- Ga2SbB2As5 (space group Cm), on the lattice of Ga2AlB2As5: HSE06 calculated band gap Eg 0.00 eV
- Al6BP7 (space group R3m): HSE06 calculated smallest valence-to-conduction band gap at the same k-point 1.907 eV
- Fe (space group Fm-3m): MACE-MPA-0 (machine-learned potential) atomic volume 10.3 A^3/atom [expt.: volume = 11.58 Å³/atom (diffraction)]
- Nb3GaN (space group Cmcm), (001) biaxial strain, ε = +0.8%: HSE06 average DOS within approximately ±0.2 eV of the Fermi level 0.393 states/eV per atom, strain-induced change in total energy 2.325 meV per atom, average in-plane stress (tensile positive) 3.165 GPa
- Ba4Zr4O11 (space group Amm2): MACE-MPA-0 (machine-learned potential) (remark: doubtful) atomic volume 16.2 A^3/atom
- Ba6SnO8 (space group Fm-3m): SevenNet-l3i5 (machine-learned potential) (remark: without LO-TO splitting) maximum zone-center phonon frequency (no LO-TO splitting) 425 cm⁻¹
- Li2LaSi2 (space group P4/mmm): PET-OMAD-S (machine-learned potential) bulk elastic modulus 43 GPa
- C18H10Cl2O2Se2 (space group P-1): r2SCAN+rVV10 enthalpy of formation -0.11 eV per atom
- CsRb2CoO4 (space group I-4m2): HSE06 ρ_calc 4.204 g/cm^3, mean nearest-neighbour distance 2.218 Å, length of lattice vector a 6.478 Å, c lattice constant 8.036 Å, ⟨d⟩ from the Co site to its 4 NNs 1.743 Å
- K2NiF4-type Sr2TiO4, biaxially strained by +1.5% in the (001) plane, cell otherwise fixed: PBEsol (remark: without LO-TO splitting) maximum zone-center phonon frequency (no LO-TO splitting) 554 cm⁻¹ [expt.: unstrained Sr2TiO4 (I4/mmm): highest zone-centre phonon = 578 cm⁻¹ (powder, Raman)]
- In5N2Sb3 (space group Imm2), at the lattice parameters of In5N2As3: r2SCAN average DOS within approximately ±0.2 eV of the Fermi level 0.087 states/eV per atom
- HgSnN2 (space group I-42d): MACE-MPA-0 (machine-learned potential) lowest optical phonon frequency at Γ (imaginary shown as negative) 50.83 cm⁻¹
- TiCoPtAl (space group F-43m): OFR2 net magnetic moment μ 0.50 μB per atom
- InAl4P4N (space group Imm2): SOGGA11 lowest optical phonon frequency at Γ (imaginary shown as negative) 65.04 cm⁻¹
- Au7Ag (space group Fm-3m): r2SCAN atomic volume 17.5 A^3/atom
- Zr2PtNiSi2 (space group R3m): LDA enthalpy of formation -0.96 eV per atom
- Pd3Co2In2 (space group C2/m), (100) biaxial strain, ε = -3%: MVS spin polarization around the Fermi energy -55.28 %, max. atomic spin moment ms 1.869 μ_B
- LuNi2 (space group Fd-3m), at the lattice parameters of ScNi2: AM05 net magnetic moment μ 0.00 μB per atom
- CdZnTe2 (space group Pna21), -1.2% strain applied along the [001] axis: r2SCAN calculated smallest valence-to-conduction band gap at the same k-point 1.526 eV
- Mn2FeSi (space group F-43m): PBEsol (remark: doubtful) C11 388.3 GPa, C12 187.7 GPa, C44 183.0 GPa, Poisson's ratio (Voigt–Reuss–Hill average) 0.262, polycrystalline longitudinal elastic wave velocity vl 7.660 km s⁻¹, vt (polycrystal) 4.348 km s⁻¹
- Ti3Co4Ag (space group R-3m): r2SCAN average DOS within approximately ±0.2 eV of the Fermi level 0.755 states/eV per atom, G_Hill 52.37 GPa, Hill-averaged Young's modulus 144.0 GPa, C11 294.6 GPa, C12 157.1 GPa, C13 134.6 GPa
- Ru2PtAl3 (space group P4/mmm): PBEsol+DMFT largest paramagnetic-state d-shell local moment at long times 0.057 μ_B, maximum short-time (τ = 0) d-shell moment 1.358 μ_B, quasi-particle mass in units of the bare band mass 1.098
- NiIn5 (space group P4/mmm): WC atomic volume 22.2 A^3/atom
- NbZrW2C4 (space group P2/m), at the lattice parameters of HfZrW2C4: PET-OMAD-S (machine-learned potential) G_Hill 144.2 GPa, Hill-averaged Young's modulus 367.5 GPa, Poisson's ratio (Voigt–Reuss–Hill average) 0.275, polycrystalline longitudinal elastic wave velocity vl 6.455 km s⁻¹, vt (polycrystal) 3.598 km s⁻¹, θD from the mean sound velocity 533.4 K